DFT results

Formula	Space group	Case	Theory	Remark	Result	experiment
NiCu	C2	-	rSCAN	-	DOS near EF (about ±0.2 eV) 0.819 states/eV per atom; largest local magnetic moment (spin contribution) 0.431 μ_B	-
AlB2-type chromium diboride	P6/mmm	-	PBEsol	without LO-TO splitting	maximum zone-center phonon frequency (no LO-TO splitting) 947 cm^-1	-
TiNbRh6In4	Fmmm	-	HISS	-	computed Eg 0.0 eV	-
Ag7Pb3	C2/m	-	rMS-RPBEl	-	DOS near EF (about ±0.2 eV) 0.314 states/eV per atom	-
LaFe2Si	P63/mmc	-	LAK	-	magnetization M 1.1 Bohr magnetons per atom	-
cadmium tin oxide (CdSn5O6)	-	nanosheet	WC	doubtful	electron affinity χ 3.1 eV	-
barium vanadium cobalt phosphide (BaVCoP2)	I-4m2	at 6 gigapascals	r2SCAN	-	V/N 18 Å^3/atom	-
Ge4Se3Te	Pm	-0.8% uniaxial strain along [010]	evGW@r2SCAN	-	computed minimum direct band gap 1.269 eV	-
C14H8N2	P2_1	at 3 gigapascals	r2SCAN+D3(BJ)	-	unit cell dimension a 3.473 Å; average nearest-neighbor distance 1.144 Å; min. H–1NN distance 1.074 Å; maximum distance from H to its first-shell neighbors 1.080 Å	C14H8N2 (P21): a = 3.78, b = 11.368, c = 12.089 Å (single crystal, 173 K, single-crystal diffraction, on the paper's own axes)
As2TeSeBr2	P1	-	rVV10	-	electron effective mass 0.34 m_0	-
ruthenium tetraoxide	C2/c	(001)-plane biaxial strain: -2%	PET-OMat-S+D3(BJ) (machine-learned potential)	-	V/N 15 Å^3/atom	-
lanthanum titanium trioxide	P3m1	same cell size and shape as LaScO3	r2SCAN	-	DOS near EF (about ±0.2 eV) 0.449 states/eV per atom; spin polarization ratio near the Fermi energy 100 %; largest local magnetic moment (spin contribution) 0.913 μ_B	unstrained LaTiO3 (orthorhombic distorted perovskite, Pnma): ordered moment 0.45 μB (for Ti)
intermetallic Ta4Cu5	I4/mmm	-	PET-OMat-S (machine-learned potential)	-	formation energy 0.1 eV atom⁻¹	-
intermetallic TiW2Al6	C222	-	vdW-DF	-	computed Eg 0.0 eV	-
intermetallic Ir2Co8NiRh	C2	-	PBEsol	-	computed Eg 0.0 eV	-
ordered PbGe0.4Sn0.6	Imm2	(010)-plane biaxial strain: +2%	r2SCAN+rVV10	-	computed Eg 0.0 eV	-
Pt2PdFe9	P4/mmm	-0.5% uniaxial strain along [001]	PET-OMat-S (machine-learned potential)	-	V/N 13 Å^3/atom	-
HfCoIn5	P4/mmm	-	HSE06	-	bulk modulus B0 91 GPa	-
W2VS5Te	P3m1	-	SCAN+rVV10	-	magnetization M 0.1 Bohr magnetons per atom	-
intermetallic Ba2Au3In4Ga	P-4m2	-	PBEsol	-	V/N 26 Å^3/atom	-
ordered ZrNbAl0.5Ga0.5	Imma	-	PBEsol	-	formation energy -0.4 eV atom⁻¹	-
ordered NiZr0.625Ti0.375	I4/mmm	-	PET-MAD-S 1.6 (machine-learned potential)	-	V/N 15 Å^3/atom	-
ZnIrF6	R-3	-	PBEsol	-	DOS near EF (about ±0.2 eV) 0.839 states/eV per atom; spin polarization ratio near the Fermi energy -96.72 %; largest local magnetic moment (spin contribution) 0.681 μ_B	-
C8H6Te2	P2_1/c	-	HSE06+D3	doubtful: the result may have an error that comes from the set-up or the analysis	electron effective mass 2.10 m_0	-
intermetallic IrNi	I4_1/amd	-	r2SCAN	-	elastic modulus C13 229.4 GPa; elastic modulus C33 493.9 GPa; elastic modulus C44 177.4 GPa; ν_VRH 0.297; longitudinal acoustic velocity (polycrystalline average) 5.445 km/s; isotropic aggregate VS 2.926 km/s	-
intermetallic FeGa	Pm-3m	-	PBEsol	-	ρ 8.802 g cm⁻³; average nearest-neighbor distance 2.487 Å; unit cell dimension a 2.872 Å; mean bond length between the Ga site and its 2 nearest neighbours 2.487 Å	-
cubic GeTe	Fm-3m	at 2 GPa	PBEsol0	doubtful	computed minimum direct band gap 0.876 eV	-
double perovskite strontium aluminum tantalate	-	(110)-plane biaxial strain: +1.5%	PBEsol	-	computed Eg 3.4 eV	-
cesium sodium aluminum iodide (Cs2NaAlI6)	P-3m1	-	r2SCAN	-	formation energy -1.5 eV atom⁻¹	-
Mn2GeAl	P4/mmm	-	HLE17	-	magnetization M 1.5 Bohr magnetons per atom	-
MoN	Pnma	-	LDA	doubtful: it includes the strain energy of another functional's geometry	formation energy -0.8 eV atom⁻¹	MoN (phase not stated): formation enthalpy -70 kJ/mol
carbon dioxide-III	Cmce	-1.2% axial strain in the [100] direction	rev-vdW-DF2	-	electron effective mass 0.73 m_0	-